{"compound": "Sr2Se3", "space_group": "I4_1md", "system": "at 3 gigapascals", "method": "r2SCAN", "atomic volume [Å³/atom]": 26.6}
{"compound": "CuAg2Mo", "space_group": "I4/mmm", "method": "MACE-MPA-0 (machine-learned potential)", "elastic constant C44 [GPa]": 62.62, "Poisson's ratio (Voigt–Reuss–Hill average)": 0.367, "longitudinal sound speed in the polycrystalline material [km s⁻¹]": 4.332, "polycrystalline transverse sound velocity [km s⁻¹]": 1.987, "Debye temperature (elastic) [K]": 264.1}
{"compound": "CuCoW", "space_group": "Imm2", "method": "PBEsol", "E_form [eV per atom]": 0.14}
{"compound": "CuK2Cl", "space_group": "Cmcm", "method": "PBEsol", "Debye temperature (elastic) [K]": 194.6}
{"compound": "Zn4SSe3", "space_group": "Cm", "method": "revM11", "calculated Eg [eV]": 7.28}
{"compound": "antiperovskite Sr3NSb", "space_group": "Pm-3m", "system": "-3% biaxial strain in the (001) plane", "method": "HSE06", "calculated Eg [eV]": 0.71, "measured": "unstrained Sr3NSb (Pm-3m): band gap = 1.15 eV (powder, diffuse reflectance)"}
{"compound": "Al3GaAsSb3", "space_group": "Amm2", "method": "N12", "E_form [eV per atom]": -0.08}
{"compound": "Mn2PbO6", "space_group": "P-31m", "method": "SevenNet-l3i5 (machine-learned potential)", "remark": "not the ground state", "elastic constant C44 [GPa]": 60.41, "Poisson's ratio (Voigt–Reuss–Hill average)": 0.281, "longitudinal sound speed in the polycrystalline material [km s⁻¹]": 5.516, "polycrystalline transverse sound velocity [km s⁻¹]": 3.042, "Debye temperature (elastic) [K]": 448.0}
{"compound": "Ag3K3AsP", "space_group": "R3m", "method": "r2SCAN+D4", "average ε∞": 7.137, "n_avg (long-wavelength limit, mean over directions)": 2.671}
{"compound": "Pb2PtNi", "space_group": "P-3m1", "method": "PBEsol", "atomic volume [Å³/atom]": 20.1}
{"compound": "Rb2KPdCl5F", "space_group": "Cm", "method": "vdW-DF2", "E_form [eV per atom]": -1.76}
{"compound": "Zn3SSe2", "space_group": "I-4m2", "system": "+2.4% equibiaxial strain in (001), other strain components zero", "method": "PET-MAD-S 1.6+D3(BJ) (machine-learned potential)", "strain energy Es [meV per atom]": 10.79, "average in-plane stress (σxx + σyy)/2 (tensile > 0) [GPa]": 3.219}
{"compound": "orthorhombic ScLaO3", "space_group": "Pnma", "system": "+2.4% [010] uniaxial strain", "method": "DD-RSH-CAM", "calculated Eg [eV]": 7.32, "measured": "unstrained ScLaO3 (Pnma): band gap = 6.0 eV (onset of optical conductivity)"}
{"compound": "SnNi5", "space_group": "R32", "method": "MACE-MPA-0 (machine-learned potential)", "bulk elastic modulus [GPa]": 172}
{"compound": "CaRb2Cl4", "space_group": "I4/mmm", "method": "PET-MAD-S 1.6 (machine-learned potential)", "remark": "without LO-TO splitting", "top zone-centre optical mode [cm-1]": 307}
{"compound": "B1 MgSe", "method": "TASK", "calculated Eg [eV]": 4.13, "measured": "MgSe (zinc blende, F-43m): band gap = 4.05 eV (300 K)"}